Zr-Au-Li compound ZrAuLi in #107, constrained to the ZrAuCu lattice / PBEsol / average nearest-neighbour interatomic distance 2.728 Å / average nearest-neighbor distance at the 10-coordinate Li site 2.813 Å
NbTa₂Ge₂Si₄ in #21 / LDA (remark: doubtful: it includes the strain energy of another functional's geometry) / E_form -0.50 eV per atom
β-B₂O₃ in #36 / r²SCAN / E_form -2.53 eV per atom; vs measured: B2O3 (phase not stated): formation enthalpy = -302 kcal/mol (298 K, crystalline)
Sr₂AuN (strontium gold nitride) in #160 / HSE06 / E_form -0.58 eV per atom
NbRhSi (niobium rhodium silicide) in #216 / LDA / E_form -0.68 eV per atom
Ba₂ScO₃Cl in #129 / r2SCAN+D3(BJ) / cell volume per atom 18.5 Å³ per atom
Ga₂Al₂P₃Sb in #5, at a pressure of 6 GPa / r²SCAN / cell volume per atom 20.9 Å³ per atom
Co2NiAl in P4/mmm, at 12 GPa / r²SCAN / a-axis lattice constant 3.373 Å / lattice parameter c 3.741 Å / density 7.940 g/cm3 / average nearest-neighbour interatomic distance 2.385 Å / min. Ni–1NN distance 2.385 Å / longest Ni bond length in the first coordination shell 2.519 Å
Mg3Zn5S7Se in P3m1 / optB88-vdW / hole conductivity effective mass (directional harmonic mean) 0.482 m0
Li₂B (lithium boride) in #166, constrained to the Mg₂B lattice / r²SCAN / phonon contribution to the basal-plane electrical resistivity at 300 K 9.601 uOhm cm / ρph(300 K) along c 34.82 uOhm cm / electron-phonon coupling constant λ 0.432 / electronic MFP λe (T = 300 K) 13.10 nm
cubic SrTiO₃, +3.38% shear, axes [110] and [001] / PBEsol (remark: without LO-TO splitting) / maximum zone-center phonon frequency (no LO-TO splitting) 548 cm^-1; vs measured: unstrained SrTiO3 (cubic perovskite, Pm-3m): highest zone-centre phonon = 546.1 cm⁻¹ (single crystal, 300 K, FTIR reflectivity)
Ta-Ni-Al compound TaNi₅Al₄ in #123 / PET-OMat-S (machine-learned potential) / bulk modulus K 167 GPa